PBE gives TiMo2CrB4 (Amm2) (under biaxial strain of -1% in the (100) plane) an average volume per atom of 9.7 A^3/atom.
PET-OMAD-S (machine-learned potential) predicts that Ti3NbSi4 (Pmmm) has an average volume per atom of 14.5 A^3/atom.
PBE+D3(BJ) gives PbHgTe2 (R3m) an average volume per atom of 37.6 A^3/atom.
PBE predicts that Ba3CdF8 (Pm-3m) has an average volume per atom of 18.5 A^3/atom.
PBEsol predicts that Ni2NBr (P3m1) has an average volume per atom of 13.8 A^3/atom.
PET-OMAD-S (machine-learned potential) gives Au3Sn (P-6m2) (remark: doubtful: it relaxed to a cell whose proportions differ from the given one's by over 8%) an average volume per atom of 18.9 A^3/atom.
PBEsol predicts that Hg2ZnTe3 (C2) (under biaxial strain of +2% in the (100) plane) has an average volume per atom of 29.1 A^3/atom.
PBEsol predicts that Mg3STe2 (P-3m1) has an average volume per atom of 22.8 A^3/atom.
PBE+D3(BJ) predicts that ReTiS2Se2 (P3m1) (under an applied pressure of 1.5 GPa) has an average volume per atom of 18.4 A^3/atom.
PBE gives MgFe2P (Pnma) an average volume per atom of 13.1 A^3/atom.
PBE predicts that Sn2GeSe3 (P-3m1) has an average volume per atom of 26.1 A^3/atom.
GFN1-xTB (tight binding) predicts that NaMo6Se8 (R-3) (under biaxial strain of -1.2% in the (0001) plane) has an average volume per atom of 19.9 A^3/atom. In experiments on unstrained NaMo6Se8 (R-3), the volume is 20.66 Å³/atom (300 K, diffraction).